Simulation summary

Task: estimate the HSE06 result for Y on the Zr site in Ba3Zr2TaO9 (space group No. 164) (substituted fraction x = 1/4).
Answer: density of states within about 0.4 eV of the Fermi level 0.132 states/eV per atom

Task: estimate the HSE06 result for Mg2Pd4Pt2B (space group No. 139).
Answer: density of states within about 0.4 eV of the Fermi level 0.264 states/eV per atom

Task: estimate the r2SCAN result for a (010)-oriented surface of CdZn2O3 (space group No. 9) (5.0 Å thin film).
Answer: ionization potential 5.45 eV

Task: estimate the PET-OMat-S (machine-learned potential) result for Zr2PtSi2 (space group No. 127).
Answer: bulk modulus 157 GPa

Q: What does r2SCAN give for a neutral Ga monovacancy in ordered TiMnRhGa0.5Al0.5 (space group No. 115) (32-atom simulation cell) (remark: doubtful: the cells may be in different spin or electronic states, so their differences needn't come from the stated change)?
A: The density of states within about 0.4 eV of the Fermi level is 0.390 states/eV per atom, the spin polarisation near the Fermi level is 42.92 %, the net spin moment of the cell is 13 μB and the largest spin moment on one atom is 3.741 μB.

Q: What does PBEsol+D3(BJ) give for a (110)-oriented film of SrCaAuAg (thickness of about 8 Å, with substitution of the outermost Ag by Hg)?
A: The density of states within about 0.2 eV of the Fermi level is 0.837 states/eV per atom.

Q: What does r2SCAN+D4 give for a (110)-oriented surface of AuAlS2 (space group No. 13) (12.6 Å thin film)?
A: The surface energy is 0.81 J/m2.

Q: What does HLE16 give for KBiSe2 (space group No. 160)?
A: The mean electronic relative permittivity is 6.939, the long-wavelength refractive index (mean over directions) is 2.634 and the birefringence (extraordinary less ordinary index) is -0.863.

Q: What does PBEsol give for a (10-10)-oriented surface of Nb2V3Al (space group No. 194) (4.2 Å thin film)?
A: The density of states within about 0.2 eV of the Fermi level is 1.445 states/eV per atom.

Task: estimate the r2SCAN result for a neutral Sr monovacancy in strontium aluminum niobate (Sr2AlNbO6) (space group No. 87) (40-atom simulation cell).
Answer: theoretical widest gap near the Fermi level 3.601 eV and theoretical gap between filled and empty levels 0.000 eV

Q: What does HSE06 give for a neutral C monovacancy (next to 1 Nb, 4 Ta and 1 Ti) in TiTa2NbC4 (space group No. 123) (32-atom supercell, referenced to the pure elements) (remark: doubtful: it includes the strain energy of another functional's geometry)?
A: The formation energy is 0.85 eV.

Q: What does HSE06 give for Cd2BiAsO6 (space group No. 36)?
A: The theoretical widest gap near the Fermi level is 3.688 eV and the theoretical gap between filled and empty levels is 3.688 eV.

Q: What does LDA give for a (100)-oriented film of V5Mo2 (approximately 9 Å thick, {332} in cubic notation, with tantalum replacing the outermost vanadium)?
A: The theoretical band gap is 0.00 eV.

Task: estimate the N12 result for Sb substituting for Ge in Fe3Ge (space group Pm-3m) (1 in 8) (remark: doubtful).
Answer: net spin moment of the cell 48.7 μB

Task: estimate the HSE06 result for a neutral Zn monovacancy in LaPdCuZn (space group No. 160) (32-atom simulation cell).
Answer: density of states within about 0.4 eV of the Fermi level 0.470 states/eV per atom

Task: estimate the PBEsol+D3(BJ) result for ordered Cs0.5K0.25Rb0.25Mg0.5Cd0.5Sb (space group No. 42) (remark: doubtful: the gap is so narrow that the bands may be inverted).
Answer: hole mass (harmonic mean over directions) 0.339 m_e

Task: estimate the r2SCAN result for the (100) surface of SrCuO2 (space group Cmcm) (8.9 Å film).
Answer: theoretical band gap 0.00 eV
In experiments on SrCuO2 (Cmcm), the optical gap is 1.42 eV (roughly, for light polarised along the Cu–O chains, at 300 K, by optical absorption and photoreflectance, on a single crystal).

Q: What does MS-B86bl give for a neutral Sc monovacancy in ScPdAg (space group No. 63) (36-atom supercell, referenced to the pure elements) (remark: doubtful: it includes the strain energy of another functional's geometry)?
A: The formation energy is 2.86 eV.

Q: What does PBEsol+DMFT give for neutral Cu on the Mn site in LiCu3MnS4 (space group No. 215) (36-atom simulation cell)?
A: The largest lasting moment of a d shell in the paramagnet is 3.396 μB and the largest instantaneous moment of a d shell is 3.612 μB.

Task: estimate the M05-2X result for Os on the Fe site in iron trialuminide (FeAl3) (space group No. 136) (substituted fraction x = 1/8).
Answer: theoretical widest gap near the Fermi level 2.311 eV and theoretical gap between filled and empty levels 2.311 eV

Q: What does PBEsol give for a (100) film of AlB2P2As (about 9 Å thick (on the ordered crystal's own axes))?
A: The work function is 4.92 eV.

Q: What does LDA give for a (11-20)-oriented surface of CoPtGe4 (space group No. 166) (8.1 Å thin film)?
A: The work function is 5.03 eV.

Q: What does PBEsol give for Ir on the Cu site in ilmenite-type CuVO3 (space group No. 148) (substituted fraction x = 1/8)?
A: The net spin moment of the cell is 2 μB and the largest spin moment on one atom is 0.336 μB.

Q: What does PBEsol give for a (001)-oriented surface of B20 PdGa (7.3 Å thin film)?
A: The work function is 4.57 eV.

Q: What does HSE06 give for CdInGaO4 (space group No. 8)?
A: The theoretical widest gap near the Fermi level is 2.021 eV and the theoretical gap between filled and empty levels is 2.021 eV.

Task: estimate the r2SCAN result for CaPd3Al2 (space group P6/mmm) (remark: doubtful).
Answer: density of states within about 0.4 eV of the Fermi level 0.267 states/eV per atom

Task: estimate the PET-OMat-S (machine-learned potential) result for ZrW2MoN2 (space group P4mm).
Answer: bulk modulus 224 GPa

Task: estimate the PET-OMat-S (machine-learned potential) result for ordered In0.5Ga0.5Al5N5As (space group No. 1).
Answer: formation energy -0.91 eV/atom

Task: estimate the r2SCAN result for a (010)-oriented surface of Hf3Ni2Zn9 (space group No. 71) (9.1 Å thin film).
Answer: work function 4.48 eV

Task: estimate the r2SCAN result for a (100)-oriented surface of Nb2WMo4 (space group No. 42) (4.7 Å thin film).
Answer: mean distance to the nearest neighbour 2.525 Å, distance between the film's outermost nuclei 3.109 Å and shortest distance between two atoms 2.430 Å

Task: estimate the r2SCAN result for Ca3SiO4Br2 (space group P-1).
Answer: formation energy -3.07 eV/atom

Task: estimate the rVV10 result for a sheet of MgCd2Cl6 (space group C2/m) (3 layers).
Answer: cleavage energy 0.25 J/m2